Simulation summary

Compound	Space group	System	experiment	Theory	Result
Ag2HgSnS4	I-42m	-0.5% uniaxial strain along [001]	unstrained Ag2HgSnS4 (wurtzite-stannite, Pmn21): band gap 1.32 eV	HISS	calculated lowest direct bandgap 1.537 eV; strain energy Es 0.062 meV/atom; applied uniaxial stress (σ > 0 for tension) -0.161 GPa
monoclinic InAlGa2TeSe3	Cm, #8	+1.6% (100) biaxial strain, out-of-plane dimension fixed	-	B1WC	calculated lowest direct bandgap 1.219 eV
monoclinic RuAsS	P21/c, #14	constrained to the RuAsSe lattice	-	HSE06 hybrid DFT	calculated lowest direct bandgap 1.856 eV
Tl2SrSnTe4	I-42m	-	-	MS2	calculated lowest direct bandgap 0.818 eV
rhombohedral LiIBr2	R-3m, #166	-	-	HSE06 hybrid DFT	calculated lowest direct bandgap 1.828 eV
orthorhombic B5As2Sb3	Imm2, #44	-	-	evGW0@PBEsol	calculated lowest direct bandgap 1.251 eV
half-Heusler TiPtGe	F-43m, #216	-	-	HSE06 hybrid DFT	calculated lowest direct bandgap 2.589 eV
LaCuO2	Pmma	-	-	PBEsol0	calculated lowest direct bandgap 2.711 eV
CaCl2	P42/mnm	-	CaCl2 (Pnnm): band gap 10.5 eV (single crystal, XPS and quantum yield)	B3PW91	calculated lowest direct bandgap 7.263 eV
rhombohedral MgScAlO4	R3m, #160	-	-	r²SCAN+rVV10	calculated lowest direct bandgap 5.102 eV
orthorhombic BaCu2HfS4	I222, #23	-	-	evGW0@r²SCAN	calculated lowest direct bandgap 2.721 eV
monoclinic CsRbLi3Br5	Cm, #8	-	-	WC	calculated lowest direct bandgap 4.441 eV
H2InCl5	P1	-	-	DD-r²SCANH	calculated lowest direct bandgap 6.925 eV
tetragonal Ba2MgF6	I4/mmm, #139	-	-	B1WC	calculated lowest direct bandgap 8.686 eV
rhombohedral InGa4Al2As7	R3m, #160	constrained to the InGa4Al2P7 lattice	-	HSE06 hybrid DFT	calculated lowest direct bandgap 1.770 eV
perovskite KZnF3	-	at 5 GPa	-	HISS	calculated lowest direct bandgap 9.693 eV
trigonal ordered Mg0.5Hg0.5Te	P3m1, #156	-	-	DD-RSH-CAM	calculated lowest direct bandgap 1.149 eV
KCaBr3	Cmcm	-2.25% biaxial strain in the (001) plane	-	DFT (PBEsol)	calculated lowest direct bandgap 4.477 eV
hexagonal MoTe2	-	-	smallest direct gap 1.06 eV (roughly, as the A exciton's energy, at an unstated temperature, by spectroscopic ellipsometry, on exfoliated multilayer flakes)	DSH	calculated lowest direct bandgap 1.406 eV
tetragonal ordered In0.5Al0.5P	I-42d, #122	+3% (001) biaxial strain, out-of-plane dimension fixed	In0.5Al0.5P (alloy, F-43m): smallest direct gap 2.69 eV (film, 5 K)	rVV10	calculated lowest direct bandgap 1.020 eV
rhombohedral Pb3ZnS2Se2	R3m, #160	-	-	HSE06 hybrid DFT	calculated lowest direct bandgap 1.300 eV
trigonal Ge2SnS2Se4	P3m1, #156	-	-	r²SCAN+D3(BJ)	calculated lowest direct bandgap 0.661 eV
PtO2	R-3m	-	-	DD-RSH-CAM	calculated lowest direct bandgap 4.479 eV
MgHfF6	R-3	-	-	revPBE0+SOC	calculated lowest direct bandgap 10.63 eV; Hill-averaged shear modulus GH 36.94 GPa; VRH-averaged elastic modulus E 94.43 GPa; elastic tensor component C11 117.4 GPa; elastic tensor component C12 37.69 GPa; elastic tensor component C13 56.75 GPa
orthorhombic Ba2CaS3	Immm, #71	constrained to the Ba2SrS3 lattice	-	HSE06 hybrid DFT	calculated lowest direct bandgap 3.280 eV
tetragonal CCl4	I-42m, #121	-	-	r²SCAN+D3(BJ)	calculated lowest direct bandgap 4.575 eV
orthorhombic CsCuCdS2	Cmme, #67	constrained to the CsCuCdSe2 lattice	-	PBE0	calculated lowest direct bandgap 3.836 eV
rhombohedral ordered Rb2Se0.5Te0.5	R-3m, #166	-	-	DD-RSH-CAM	calculated lowest direct bandgap 3.841 eV
monoclinic K2CdSnS4	C2, #5	-	-	HSE06 hybrid DFT	calculated lowest direct bandgap 2.964 eV
tetragonal AgScSe2	I-42d, #122	constrained to the AgInSe2 lattice	-	MS2	calculated lowest direct bandgap 2.175 eV
trigonal Hf2TiS3Se3	P3m1, #156	-	-	B1WC	calculated lowest direct bandgap 1.066 eV
orthorhombic ZrGeO4	Cmmm, #65	+1.6% (010) biaxial strain, out-of-plane dimension fixed	-	HSE06 hybrid DFT	calculated lowest direct bandgap 2.904 eV; strain energy Es 11.58 meV/atom; ⟨σ∥⟩ (tension positive) 10.39 GPa